We ran PET-OMat-S (machine-learned potential) on Zr4SiN5 (R-3m) and found that its volume is 11.4 A^3/atom.

When C8H12Cl4N4O2V2 (P-1) (at 2 GPa) is calculated with r2SCAN+rVV10, the volume is 11.3 A^3/atom. Experimentally, C8H12Cl4N4O2V2 (P-1) at ambient pressure has a volume of 13.76 Å³/atom (120 K, diffraction).

We ran r2SCAN+rVV10 on Pb2ZnO2Cl2 (C2/m) and found that its formation energy from the elements is -1.51 eV per atom.

When LaCo2Ga (P6_3/mmc) is calculated with PBEsol, the volume is 17.8 A^3/atom.

We ran r²SCAN on V3Ta2Al (P4/mmm) (on the lattice of V3W2Al) and found that its mean nearest-neighbor separation is 2.644 Å and its mean distance d_avg of the 14 nearest atoms from the Ta site is 2.849 Å.

We ran HSE06 on TiAlMo5 (Fmm2) (at 3 GPa) and found that its calculated band gap is 0.00 eV.

We ran PET-OMat-S (machine-learned potential) on Mg4SSe2Te (C222) and found that its formation energy from the elements is -1.18 eV per atom.

When BaMgIn3 (I-4m2) (at 2 GPa) is calculated with PET-OMAD-S (machine-learned potential), the volume is 27.2 A^3/atom.

We ran TASK on AuS2Cl (C222_1) (-1% uniaxial strain along [100]) and found that its calculated band gap is 1.46 eV.

We ran PBEsol on Sc4TeS2 (Cmcm) and found that its formation energy from the elements is -1.52 eV per atom.

We ran r²SCAN on Ti5RuFe4 (P4/mmm) and found that its length of lattice vector a is 2.970 Å, its c is 14.82 Å, its density is 7.161 g cm⁻³, its mean nearest-neighbor separation is 2.564 Å, its shortest Ru–neighbor distance in the first coordination shell is 2.616 Å and its maximum first-shell Ru–neighbour separation r_max is 2.616 Å.

When MgMn2B2 (I4/mmm) is calculated with HSE06 (remark: doubtful: it relaxed to a cell whose proportions differ from the given one's by over 8%), the formation energy from the elements is 0.24 eV per atom.

When ZrVSi (P-62m) is calculated with optB86b-vdW+SOC, the calculated band gap is 0.00 eV.

We ran r2SCAN+D3(BJ) on C16H4F6P2O2 (P-1) and found that its volume is 11.8 A^3/atom.

We ran r2SCAN+D3(BJ) on Bi4As2Se3 (P-3m1) (+0.75% uniaxial strain along [1-100]) and found that its E_strain is 0.382 meV per atom and its stress along the uniaxial loading direction (positive for tension) is 0.600 GPa.

We ran r2SCAN+SOC on Ta2MoSi2 (P4/mbm) and found that its formation energy from the elements is -0.52 eV per atom.